DFT results

- ordered Ba0.5Sr0.5TiO3 in No. 123: rigid-ion Morse (force field) (remark: doubtful) energy difference ΔE with respect to the Amm2 ordered configuration 2.657 meV per atom
- TiN, shear strain of +3.6% between the [110] and [001] directions: MEAM (force field) (remark: without LO-TO splitting) maximum zone-center phonon frequency (no LO-TO splitting) 480 cm-1
- InP3O9 in Cc: r²SCAN theoretical bandgap energy 5.46 eV [lab value: InP3O9 (phase not stated): band gap 5.6 eV]
- ordered Si0.5Ge0.5 in No. 51, (001) in-plane biaxial strain of +1%, no out-of-plane cell relaxation: PET-OMat-S (machine-learned potential) minimum optical phonon frequency ω_min at the Γ point (imaginary modes negative) 104.7 cm-1
- Fe2Au3 in No. 139: MACE-MPA-0 (machine-learned potential) incompressibility 142 GPa
- SiGe5 in No. 119, at 4.5 gigapascals: GFN1-xTB (tight binding) minimum optical phonon frequency ω_min at the Γ point (imaginary modes negative) 50.95 cm-1
- NaNbO2 in No. 156: GGA-PBE volume 11.7 A^3/atom [lab value: NaNbO2 (P63/mmc): volume 11.01 Å³/atom (diffraction)]
- EuMnS2 in No. 62: PBE+U net spin moment 0.00 μ_B/atom
- Si-II, under uniaxial strain of +2.4% in the [110] direction, other dimensions fixed: GFN1-xTB (tight binding) minimum optical phonon frequency ω_min at the Γ point (imaginary modes negative) 126.8 cm-1
- wurtzite CdTe in No. 186: r²SCAN+SOC G_VRH 13.57 GPa, VRH Young's modulus 36.56 GPa, elastic stiffness c11 58.87 GPa, elastic stiffness c12 32.93 GPa, elastic stiffness c13 26.56 GPa, elastic stiffness c33 69.05 GPa [lab value: CdTe (F-43m): shear modulus 14.2 GPa, Young's modulus 38.4 GPa]
- MnNi3F8 in No. 10, under biaxial strain of -0.8% in the (001) plane: PET-OMat-S (machine-learned potential) strain energy 0.601 meV per atom, average in-plane stress (tensile positive) -0.937 GPa
- TlMnF3 in Pm-3m, +2.25% uniaxial strain along [001]: r²SCAN net spin moment 0.00 μ_B/atom